Q: What does LDA give for Pt3Al (Pm-3m) (+1.6% biaxial strain in the (110) plane)?
A: The D(E) averaged from about 0.2 eV below to about 0.2 eV above E_F is 0.690 states/eV per atom, the Fermi velocity averaged over the Fermi surface is 3.786 10⁵ m/s, the E(ε) − E(0) is 10.52 meV per atom and the average in-plane stress (tensile positive) is 7.051 GPa.

Q: What does MACE-MPA-0 (machine-learned potential) give for tetragonal Cu3Pd5 (P4/mmm) (on the lattice of Au5Cu3)?
A: The G_VRH is 31.61 GPa, the E_VRH is 83.71 GPa, the elastic stiffness constant C11 is 123.8 GPa, the elastic stiffness constant C12 is 42.90 GPa, the elastic stiffness constant C13 is 72.64 GPa and the elastic stiffness constant C33 is 90.49 GPa.

In experiments on CoGeMn (P63/mmc), a = 4.067, c = 5.284 Å (neutron diffraction).
Task: estimate the GGA-PBEsol result for hexagonal CoGeMn (P6_3/mmc).
Answer: lattice parameter along the a axis 4.021 Å, lattice parameter c 5.021 Å, calculated density 8.812 g/cm3, mean nearest-neighbour (NN) spacing 2.384 Å, smallest first-neighbour distance of cobalt 2.321 Å and maximum distance from Co to its first-shell neighbors 2.639 Å

Q: What does r²SCAN give for cubic CdCoMn2 (F-43m) (remark: not the ground state)?
A: The D(E) averaged from about 0.2 eV below to about 0.2 eV above E_F is 1.079 states/eV per atom, the Fermi velocity averaged over the Fermi surface is 2.722 10⁵ m/s, the degree of spin polarisation around E_F is -68.76 % and the largest local spin magnetic moment μ_spin is 3.774 Bohr magnetons.

Q: What does GGA-PBEsol give for orthorhombic InRe5 (Cmmm)?
A: The V/N is 15.3 Å^3/atom.

Task: estimate the r²SCAN result for monoclinic CdLi4N2 (C2/m) (+1.2% biaxial strain in the (0001) plane).
Answer: V/N 11.2 Å^3/atom

Q: What does PBEsol+SOC give for PuGe2 (P6/mmm) (remark: not the ground state)?
A: The D(E) averaged from about 0.2 eV below to about 0.2 eV above E_F is 1.941 states/eV per atom, the largest local spin magnetic moment μ_spin is 4.674 Bohr magnetons and the largest orbital moment magnitude on any atom is 2.486 Bohr magnetons.

Task: estimate the MACE-MPA-0 (machine-learned potential) result for orthorhombic Cu2Ge5SiSr2 (Amm2).
Answer: bulk modulus B 55 GPa

Q: What does GGA-PBEsol give for Cu3AsS4 (P-43m) (-2% biaxial strain in the (111) plane)?
A: The D(E) averaged from about 0.2 eV below to about 0.2 eV above E_F is 0.296 states/eV per atom, the E(ε) − E(0) is 6.590 meV per atom and the average in-plane stress (tensile positive) is -2.994 GPa.

Q: What does r²SCAN give for rhombohedral HgSe7Zn6 (R3m)?
A: The heat of formation is -0.75 eV per atom.

When AlMn (phase not stated) is measured, the formation enthalpy is -43.4 kJ/mol.
Task: estimate the RPA@PBEsol result for τ-AlMn (remark: doubtful: it includes the strain energy of another functional's geometry).
Answer: heat of formation -0.26 eV per atom

Q: What does rVV10 give for monoclinic C4HN5 (P2_1/c) (+2.4% biaxial strain in the (010) plane)?
A: The E(ε) − E(0) is 1.591 meV per atom and the average in-plane stress (tensile positive) is 0.802 GPa.

Task: estimate the HSEsol result for corundum-type Mg4O9Ta2 (+2% biaxial strain in the (11-20) plane, other dimensions held).
Answer: computed direct gap E_g,dir 5.815 eV

Task: estimate the PET-OMat-S (machine-learned potential) result for NiRu4Al5 (P3m1).
Answer: elastic stiffness constant C44 3.50 GPa and ν_VRH 0.410

Q: What does LDA give for rhombohedral HfP2Sc (R-3m)?
A: The V/N is 17.3 Å^3/atom.

Task: estimate the r²SCAN result for monoclinic C13H11Br2N2Sb (Cm) (at 8 GPa) (remark: without LO-TO splitting).
Answer: highest Γ-point phonon frequency 3248 cm⁻¹

Q: What does HSE06+D3 give for trigonal Ga8S3Se5 (P3m1) (at 0.5 GPa)?
A: The lattice parameter along the a axis is 3.685 Å, the lattice parameter c is 31.86 Å, the calculated density is 4.649 g/cm3, the mean nearest-neighbour (NN) spacing is 2.405 Å, the smallest first-neighbour distance of gallium is 2.356 Å and the maximum distance from Ga to its first-shell neighbors is 2.452 Å.

Task: estimate the SCAN result for Ta2MoTe6 (C2/m) (remark: doubtful).
Answer: D(E) averaged from about 0.2 eV below to about 0.2 eV above E_F 0.283 states/eV per atom

Task: estimate the HSE result for orthorhombic B4PuRu (Cmmm) (+1% uniaxial strain along [010]) (remark: not the ground state).
Answer: computed electronic band gap 0.00 eV

Q: What does r²SCAN give for orthorhombic C3HfTi3 (Cmcm)?
A: The V/N is 12.1 Å^3/atom.

Q: What does SevenNet-l3i5 (machine-learned potential) give for tetragonal Co4Hf3V (P4/mmm) (+1% biaxial strain in the (001) plane)?
A: The E(ε) − E(0) is 1.303 meV per atom and the average in-plane stress (tensile positive) is 1.474 GPa.

Task: estimate the GGA-PBEsol result for hexagonal PbSn2Ti3Zr3 (P-62m).
Answer: heat of formation -0.41 eV per atom

Task: estimate the r²SCAN result for rhombohedral CrFe2O6Zn (R3).
Answer: D(E) averaged from about 0.2 eV below to about 0.2 eV above E_F 0.277 states/eV per atom, degree of spin polarisation around E_F 83.37 % and largest local spin magnetic moment μ_spin 3.873 Bohr magnetons

Q: What does r2SCAN+D3(BJ) give for rhombohedral AlBr6Ti (R-3)?
A: The V/N is 25.4 Å^3/atom.

Task: estimate the r2SCAN+D3(BJ)-ATM result for tetragonal InMgPd6 (P4/mmm).
Answer: heat of formation -0.47 eV per atom

Q: What does HSE give for rhombohedral Cu3Se2Te2V (R3m)?
A: The ΔE vs. Cmm2 order is 4.101 meV per atom.

Task: estimate the r²SCAN result for orthorhombic Bi2O6W (Aea2) (-4.5% biaxial strain in the (001) plane).
Answer: E(ε) − E(0) 36.30 meV per atom and average in-plane stress (tensile positive) -9.845 GPa

Task: estimate the GGA-PBEsol result for rhombohedral NaO2Sc (R-3m) (remark: doubtful).
Answer: harmonic mean of the directional hole effective masses 0.887 m₀

Task: estimate the HSE06+D3 result for InAlCl6 (C2) (+0.5% uniaxial strain along [100]).
Answer: computed electronic band gap 5.29 eV

Q: What does GGA-PBEsol give for tetragonal HfNV2 (P4/nmm)?
A: The V/N is 12.5 Å^3/atom.

Q: What does LDA give for tetragonal C2HfNb (P4/mmm)?
A: The D(E) averaged from about 0.2 eV below to about 0.2 eV above E_F is 0.294 states/eV per atom and the Fermi velocity averaged over the Fermi surface is 7.143 10⁵ m/s.

Task: estimate the r²SCAN result for orthorhombic Au6Cu5 (Immm).
Answer: heat of formation -0.03 eV per atom